SCAN predicts that monoclinic SnCaAu₂Se₂Te₂ (C2) (remark: doubtful: it includes the strain energy of another functional's geometry) has an E_f of -0.59 eV atom⁻¹. HSE06 predicts that triclinic BiInK₂I₅Br (P1) has an E_f of -1.08 eV atom⁻¹. HSE06 gives IrCuZnGa (I-4m2) an E_f of -0.31 eV atom⁻¹. HSE06 predicts that K2GeMoN4 (I-4) has an E_f of -0.32 eV atom⁻¹. PBEsol gives tetragonal lithium gallium selenide (P4̄m2) an E_f of -0.86 eV atom⁻¹. LDA gives orthorhombic Zn₂MgTe₃ (C222₁) (remark: doubtful: it includes the strain energy of another functional's geometry) an E_f of -0.41 eV atom⁻¹. PET-OMat-S (machine-learned potential) gives monoclinic BiEu₂Na₃S₆ (C2/m) an E_f of -1.29 eV atom⁻¹. BLYP gives orthorhombic barium metaniobate (Pbam) (remark: doubtful: it includes the strain energy of another functional's geometry) an E_f of -2.89 eV atom⁻¹. rSCAN gives hexagonal niobium diboride (P6₃/mmc) (remark: doubtful: it includes the strain energy of another functional's geometry) an E_f of -0.70 eV atom⁻¹. As measured, NbB2 (P6/mmm) has a formation enthalpy of -255.9 kJ/mol (298 K, fluorine bomb calorimetry). r²SCAN gives orthorhombic Ta₃CN₂ (Amm2) an E_f of -1.04 eV atom⁻¹. SevenNet-l3i5 (machine-learned potential) gives Ta4Zr2C3 (P31m) an E_f of -0.61 eV atom⁻¹. rSCAN gives orthorhombic Mo₂BaO₄ (Imma) (remark: doubtful: it includes the strain energy of another functional's geometry) an E_f of -2.08 eV atom⁻¹. HSE06 predicts that A15 AlV₃ (remark: doubtful) has an E_f of -0.20 eV atom⁻¹. BEEF-vdW predicts that LaPdAl (P-6m2) has an E_f of -0.72 eV atom⁻¹. PBEsol+SOC gives SrAsH (P21/m) an E_f of -0.74 eV atom⁻¹. r²SCAN+D3(BJ) predicts that rhombohedral V₂MgBa₂O₈ (R3̄m) has an E_f of -2.87 eV atom⁻¹. r²SCAN gives rhombohedral ordered Cd₀.₇₅Zn₀.₂₅S₀.₅Se₀.₅ (R3m) an E_f of -0.81 eV atom⁻¹. PET-OMat-S (machine-learned potential) predicts that cubic InCuAuHf (F4̄3m) has an E_f of -0.29 eV atom⁻¹. PET-OMAD-S (machine-learned potential) gives cubic SnRe₃ (Pm3̄n) an E_f of 0.62 eV atom⁻¹. r²SCAN+rVV10 predicts that monoclinic ordered SnSe₀.₂₅Te₁.₇₅ (Cm) has an E_f of -0.09 eV atom⁻¹. r²SCAN predicts that HgSnN2 (I-42d) has an E_f of 0.48 eV atom⁻¹. OFR2 gives monoclinic Al₃Ir (P2/c) an E_f of -0.49 eV atom⁻¹. vdW-DF-cx predicts that rhombohedral CoBa₂Si (R3m) has an E_f of -0.20 eV atom⁻¹. LDA predicts that orthorhombic MoW₂Ta (Immm) has an E_f of -0.12 eV atom⁻¹. r²SCAN+SOC gives orthorhombic AuHgRbS₂ (Cmme) an E_f of -0.63 eV atom⁻¹. r²SCAN+D4 gives rhombohedral Mg₃BeTeS₃ (R3m) an E_f of -1.33 eV atom⁻¹. PET-OMAD-S (machine-learned potential) gives cubic InAu₂Ca (Fm3̄m) an E_f of -0.58 eV atom⁻¹. PBEsol predicts that tetragonal K₂NaF₃ (I4/mmm) has an E_f of -2.67 eV atom⁻¹. r²SCAN gives Fr2Au6Se3S (Cm) an E_f of -0.53 eV atom⁻¹. LDA gives Ta4NbN5 (P-6m2) an E_f of -1.55 eV atom⁻¹. MACE-MPA-0 (machine-learned potential) predicts that TiVMoTe6 (Cm) (remark: doubtful: it includes the strain energy of another functional's geometry) has an E_f of -0.41 eV atom⁻¹. HSE06 predicts that In5Ga2P5As2 (R3m) has an E_f of -0.36 eV atom⁻¹.